{"compound": "Mg14SiPb", "space_group": "Amm2, #38", "method": "SevenNet-l3i5 (machine-learned potential)", "min. optical phonon freq. at Γ (imag. as negative) [cm-1]": 36.72}
{"compound": "InGa2As3", "space_group": "Imm2", "system": "+0.5% biaxial strain in the (010) plane", "method": "GGA-PBEsol", "min. optical phonon freq. at Γ (imag. as negative) [cm-1]": 57.60}
{"compound": "Th2S3-type titanium(III) oxide", "space_group": "Pnma, #62", "method": "GGA-PBE", "formation energy per atom [eV atom⁻¹]": -2.9, "experimental value": "Ti2O3 (s-A (low-temperature), R-3c): formation enthalpy -1520.8 kJ/mol (298 K)"}
{"compound": "VGe3", "space_group": "Pm-3n, #223", "method": "r2SCAN meta-GGA", "remark": "doubtful: it includes the strain energy of another functional's geometry", "formation energy per atom [eV atom⁻¹]": 0.3}
{"compound": "CeMg", "space_group": "Pm-3m, #221", "system": "uniaxial strain ∥ [001]: +2.4%, transverse dimensions constant", "method": "PW91", "remark": "without LO-TO splitting", "highest phonon wavenumber at q = 0 (without LO–TO splitting) [cm-1]": 208}
{"compound": "Ti3CN2", "space_group": "C2/m", "system": "C2/m order", "method": "TPSS", "calculated VBM–CBM gap [eV]": 0.0}
{"compound": "Zr2TaNbS4Se4", "system": "sheet, +1.5% biaxial strain in its plane", "method": "GGA-PBEsol", "elastic strain energy [meV per atom]": 4.485, "average in-plane stress σ2D (+ tensile, − compressive) [N/m]": 1.403}
{"compound": "LiIrSc2", "space_group": "Fm-3m, #225", "method": "DFT-LDA", "density of states within about 0.2 eV of the Fermi energy [states/eV per atom]": 0.623, "average vF [10⁵ m/s]": 4.062}
{"compound": "Ge2Si3C3Sn2", "space_group": "R3m, #160", "system": "under biaxial strain of +1% in the (0001) plane", "method": "GGA-PBEsol", "average volume per atom [Å³ per atom]": 17}
{"compound": "ordered Ge0.125Si0.875", "space_group": "R3m, #160", "system": "under biaxial strain of +1.6% in the (0001) plane", "method": "revTPSS", "calculated VBM–CBM gap [eV]": 0.4}
{"compound": "Ta3VS10", "space_group": "Pm, #6", "method": "PET-MAD-S 1.6 (machine-learned potential)", "remark": "doubtful: it relaxed to a cell whose proportions differ from the given one's by over 8%", "modulus of rigidity (Hill average) [GPa]": 8.85, "polycrystalline Young's modulus (Hill) [GPa]": 22.78, "Poisson's ratio (Hill)": 0.287, "polycrystalline P-wave velocity [km/s]": 2.775, "transverse sound velocity vt of the polycrystalline aggregate [km/s]": 1.516, "elastic Debye temperature θD [K]": 165.4}
{"compound": "TaVC", "space_group": "P3m1", "method": "PET-OMat-S (machine-learned potential)", "remark": "without LO-TO splitting", "highest phonon wavenumber at q = 0 (without LO–TO splitting) [cm-1]": 650}
{"compound": "In2SeS", "system": "sheet", "method": "GGA-PBEsol", "remark": "doubtful", "valence band maximum below the vacuum level [eV]": 6.3}
{"compound": "Cs2SrV4O12", "space_group": "P4/mmm, #123", "method": "TPSS", "electron effective mass m* [m_e]": 2.47}
{"compound": "LaCuOSe (lanthanum copper oxyselenide)", "space_group": "P4/nmm, #129", "system": "under biaxial strain of -0.5% in the (110) plane", "method": "GGA-PBEsol", "hole eff. mass (directional harmonic avg.) [m_e]": 0.536, "elastic strain energy [meV per atom]": 0.445, "mean in-plane stress (negative in compression) [GPa]": -0.710, "experimental value": "LaCuOSe (P4/nmm): hole mass 1.6 m_e (1.7e+21 carriers per cm³, 298 K, Mg-doped, degenerate p-type, epitaxial film, free-carrier absorption)"}
{"compound": "Fe2Pt2Co3", "space_group": "I4/mmm, #139", "method": "MACE-MPA-0 (machine-learned potential)", "min. optical phonon freq. at Γ (imag. as negative) [cm-1]": 57.54}
{"compound": "Mg5Zn3S7Se", "space_group": "P3m1, #156", "method": "PET-OMat-S (machine-learned potential)", "modulus of rigidity (Hill average) [GPa]": 21.76, "polycrystalline Young's modulus (Hill) [GPa]": 57.98, "elastic tensor component C11 [GPa]": 87.81, "elastic tensor component C12 [GPa]": 44.88, "elastic tensor component C13 [GPa]": 38.34, "elastic tensor component C33 [GPa]": 99.80}
{"compound": "thiogallate-type cadmium thioaluminate", "system": "under biaxial strain of +1.2% in the (110) plane", "method": "GGA-PBEsol", "average volume per atom [Å³ per atom]": 22, "experimental value": "unstrained CdAl2S4 (I-4): volume 22.82 Å³/atom (diffraction)"}
{"compound": "LiZnAlF6", "space_group": "P312", "method": "r2SCAN+D3(BJ)", "electron effective mass m* [m_e]": 0.58}
{"compound": "HgZnS2", "space_group": "R3m", "method": "HSE06 hybrid DFT", "calculated lowest direct bandgap [eV]": 1.476}
{"compound": "AgYS2", "space_group": "R-3m, #166", "method": "GGA-PBE", "remark": "doubtful", "hole eff. mass (directional harmonic avg.) [m_e]": 0.592}
{"compound": "Fe8Co7Ni", "space_group": "P4/mmm, #123", "system": "under biaxial strain of -2% in the (001) plane", "method": "GGA-PBE", "a-axis lattice constant [Å]": 2.791, "cell length c [Å]": 23.41, "ρ_calc [g/cm3]": 8.363, "average nearest-neighbour interatomic distance [Å]": 2.453, "minimum first-shell coordination distance d_min of Ni [Å]": 2.489, "longest Ni bond length in the first coordination shell [Å]": 2.489}
{"compound": "Ru4Pt2NiAl7", "space_group": "P4mm, #99", "system": "[110] axis strained uniaxially by +1.2%", "method": "r2SCAN meta-GGA", "a-axis lattice constant [Å]": 3.035, "cell length c [Å]": 20.39, "ρ_calc [g/cm3]": 9.216, "average nearest-neighbour interatomic distance [Å]": 2.545, "minimum first-shell coordination distance d_min of Ru [Å]": 2.517, "longest Ru bond length in the first coordination shell [Å]": 3.035}
{"compound": "GeSb2Se2Te2", "space_group": "R3m, #160", "method": "rVV10", "remark": "doubtful: the gap is so narrow that the bands may be crossed or inverted", "calculated lowest direct bandgap [eV]": 0.143}